Calculated properties

- L10-ordered iron platinum, -0.5% biaxial strain in the (001) plane: DFT (r2SCAN) magnetic moment 1.76 μB per atom; vs experiment: unstrained FePt (P4/mmm): net moment = 1.7 μB/atom
- ordered Zr0.5Ti0.5Cu [Cm], +1% uniaxial strain along [001]: DFT (PBEsol) magnetic moment 0.00 μB per atom
- thiospinel zinc thiochromite, spins ferromagnetic: TASK magnetic moment 0.86 μB per atom; vs experiment: ZnCr2S4 (Fd-3m): saturation moment per atom = 0.8571 μB (single crystal, in a saturating field, 1.5 K, pulsed-field magnetisation)
- AgVTe2 [R-3m]: SCAN (remark: not the ground state) magnetic moment 0.53 μB per atom
- PbReSe4 [P3m1], at 0.5 GPa: rev-vdW-DF2 magnetic moment 0.11 μB per atom
- CuFeC2O6 [R-3], -1.5% biaxial strain in the (0001) plane: DFT (r2SCAN) magnetic moment 0.10 μB per atom
- ordered Na0.5Li0.5MnS2 [Pm], -3% biaxial strain in the (001) plane: DFT (PBE) magnetic moment 1.00 μB per atom
- MnHI [P63/mmc]: DFT (PBE) magnetic moment 1.66 μB per atom
- Pt7Rh3 [P3m1]: DFT (PBEsol) (remark: doubtful) magnetic moment 0.05 μB per atom
- Ca2PdVO5 [P-1]: DFT (r2SCAN) magnetic moment 0.06 μB per atom
- NiCl2, sheet, +2.4% biaxial strain in its plane: DFT (PBE) magnetic moment 0.67 μB per atom
- LaVO2S [P4/mmm]: RPBE (remark: not the ground state) magnetic moment 0.33 μB per atom
- VCuI2F [C2/m]: WC magnetic moment 0.00 μB per atom
- copper dibromide [P-3m1]: hybrid DFT (HSE06) magnetic moment 0.33 μB per atom
- RbK2Mn2F7 [I4/mmm], +0.5% biaxial strain in the (001) plane: DFT (r2SCAN) (remark: not the ground state) magnetic moment 0.83 μB per atom
- SbVTe4, 2D sheet, +3% uniaxial strain in its plane, at right angles to a shortest lattice vector, other dimensions held: DFT (PBEsol) magnetic moment 0.15 μB per atom
- PdCoPt3Ni3 [P-4m2]: DFT (PBEsol) magnetic moment 0.69 μB per atom
- NiFe [Fmmm], -2% uniaxial strain along [100]: DFT (PBEsol) magnetic moment 1.55 μB per atom; vs experiment: unstrained Fe0.5Ni0.5 (alloy, Fm-3m): saturation moment per atom = 1.69 μB (experimental value quoted from Swartzendruber et al.)
- Heusler TiZr2Al, on the lattice of HfZr2Al: DFT-LDA magnetic moment 0.33 μB per atom
- iron diantimonide [Pa-3]: DFT-LDA magnetic moment 0.49 μB per atom
- Ba2LaNi3O7 [Pmmm]: DFT (PBE) magnetic moment 0.17 μB per atom
- YFe4P2 [P42/mnm]: DFT (PBE) magnetic moment 0.50 μB per atom
- CuGaCr2Se6 [R3], +1% uniaxial strain along [0001], other dimensions held: DFT-LDA magnetic moment 0.43 μB per atom
- CeAuSn [P63mc], +2% uniaxial strain along [0001]: RPBE magnetic moment 0.33 μB per atom
- Ag2MnSn [Fm-3m], on the lattice of Ni2MnSn: DFT (PBE) magnetic moment 0.91 μB per atom
- VWSe4, 2D sheet, +4% biaxial strain in its plane: r²SCAN+rVV10 magnetic moment 0.16 μB per atom
- Cs3CoBr5 [I4/mcm], +2% biaxial strain in the (001) plane: PBE+U magnetic moment 0.33 μB per atom
- Li3Fe4CdO8 [C2/m]: PBE+U magnetic moment 0.56 μB per atom
- Fe3Mn6GeSi2 [P-3m1], -0.75% biaxial strain in the (0001) plane: WC magnetic moment 0.54 μB per atom
- CuSn3O4 [P4/mmm], on the lattice of CdSn3O4: DFT (PBE) magnetic moment 0.05 μB per atom
- FeCu5Ga3Sn [Cmcm]: DFT (PBE) magnetic moment 0.29 μB per atom
- molybdenum(IV) oxide [P42/mnm], on the lattice of PbO2: hybrid DFT (HSE06) magnetic moment 0.67 μB per atom